Simulation summary

ordered Rb0.5K0.5YbP (P4mm, no. 99) was studied in r2SCAN+rVV10, where its volume per atom equals 30.9 Å³/atom.

Within r2SCAN+rVV10, KHg2F8 (C2/m, no. 12) is found to have a volume per atom of 16.8 Å³/atom.

Ta6Mo5Pt (Immm, no. 71) was studied in r2SCAN meta-GGA, where its volume per atom equals 16.6 Å³/atom.

Sr11Mg2Si10 (C2/m, no. 12) was studied in r2SCAN meta-GGA, where its volume per atom equals 28.1 Å³/atom.

MgIn4Sn (P-6m2, no. 187) was studied in r2SCAN meta-GGA, where its volume per atom equals 25.5 Å³/atom.

Ti2PdPtCu2In2 (P-4m2, no. 115) was studied in r2SCAN meta-GGA, where its volume per atom equals 15.8 Å³/atom.

Within r2SCAN+U, Fe2CrTi3(PO4)6 (P1) is found to have a volume per atom of 12.2 Å³/atom.

In experiments on B2O3 (P3121), the volume is 9.05 Å³/atom (diffraction). B2O3-I was studied in r2SCAN meta-GGA, where its volume per atom equals 9.2 Å³/atom.

TlAgMgSe2 (Cmme) was studied in r2SCAN+rVV10, where its volume per atom equals 26.3 Å³/atom.

Mn2NiAl (F-43m, no. 216) was studied in r2SCAN meta-GGA, where its volume per atom equals 12.9 Å³/atom.

Cr2RhTe6 (P-31m, no. 162) was studied in r2SCAN+rVV10, where its volume per atom equals 25.5 Å³/atom.

NaAg4F7 (P1, no. 1) was studied in r2SCAN meta-GGA, where its volume per atom equals 14.0 Å³/atom.

PrYbS3 (Cmcm) was studied in r2SCAN meta-GGA, where its volume per atom equals 23.6 Å³/atom.

Sc13Ga2 (P-1, no. 2) was studied in r2SCAN meta-GGA, where its volume per atom equals 23.4 Å³/atom.

MgTi2Ir5B2 (P4/mbm, no. 127) was studied in r2SCAN meta-GGA, where its volume per atom equals 12.9 Å³/atom.

Cu2SiS3 (Imm2, no. 44) was studied in r2SCAN meta-GGA, where its volume per atom equals 17.4 Å³/atom.